Computed values

crystal & space group & method & bulk modulus [GPa] & expt. \\
\hline
Al$_2$Se$_2$S & Cc & r2SCAN meta-GGA & 33 & - \\
Mg$_{30}$MnCrO$_{32}$ & P4/mmm & r2SCAN+U & 165 & - \\
CaNiSi$_2$O$_6$ & C2/c & r2SCAN+U & 125 & bulk modulus 124 GPa (single crystal, single-crystal X-ray P-V data to 7.76 GPa) \\
Ge$_8$Te$_7$Se & R3m & r2SCAN+rVV10 & 37 & - \\
Al4BiAs3 & P-43m & r2SCAN+rVV10 & 68 & - \\
Bi$_2$O$_2$(TeO$_3$) & Aem2 & r2SCAN+D4 & 51 & - \\
NaCr$_3$O$_8$ & C2/m & r2SCAN+U & 45 & - \\
Ta$_4$MoC$_4$ & I4/m & r2SCAN meta-GGA & 292 & - \\
Sc$_6$SeS$_5$ & C2/m & r2SCAN meta-GGA & 102 & - \\
Fe5(PO4)4 & P-1 & r2SCAN+U & 80 & - \\
Cd$_5$SeS$_4$ & I$\bar{4}$ & r2SCAN meta-GGA & 59 & - \\
Y2CS & R-3m & r2SCAN+rVV10 & 113 & - \\
AgCd$_2$GaS$_4$ & Pmn2$_1$ & r2SCAN+rVV10 & 66 & - \\
CaTl$_3$ & Pm$\bar{3}$m & r2SCAN+rVV10 & 40 & - \\
Mg3Pt12Sb & P4/mmm & r2SCAN meta-GGA & 208 & - \\
AgBe2GaSe4 & I-42m & r2SCAN meta-GGA & 69 & - \\
Ca$_4$Bi$_6$O$_{13}$ & Amm2 & r2SCAN+rVV10 & 71 & - \\
Sb$_8$Te$_9$ & R$\bar{3}$m & r2SCAN meta-GGA & 24 & - \\
Sc$_2$ZrCo & Pnma & r2SCAN meta-GGA & 84 & - \\
Mn$_5$(AsO$_4$)$_3$Cl & P6$_3$/m & r2SCAN+U & 102 & - \\
ZrCoSi & Pnma & r2SCAN meta-GGA & 165 & - \\
TiVTc$_2$ & Fm$\bar{3}$m & r2SCAN meta-GGA & 243 & - \\
Zr4Ru & I4/m & r2SCAN meta-GGA & 113 & - \\
RbSc(SeO$_3$)$_2$ & P6$_3$mc & r2SCAN meta-GGA & 39 & - \\
MnNbCl6 & P-31c & r2SCAN+U & 10 & - \\
strontium magnesium tetrafluoride & Cmc2$_1$ & r2SCAN meta-GGA & 74 & - \\
Na$_3$AlAs$_2$ & Ibam & r2SCAN meta-GGA & 25 & - \\
A15 Nb$_3$Ga & - & r2SCAN meta-GGA & 172 & bulk modulus 198 GPa (powder) \\
Nd$_3$InS$_6$ & Pnnm & r2SCAN+rVV10 & 83 & - \\
CsCa(CO3)F & P-62m & r2SCAN meta-GGA & 54 & - \\
NiSnF4 & P-1 & r2SCAN+U & 38 & - \\
zircon scandium orthovanadate & - & r2SCAN meta-GGA & 165 & bulk modulus 178 GPa (zircon, 300 K, high-pressure powder XRD) \\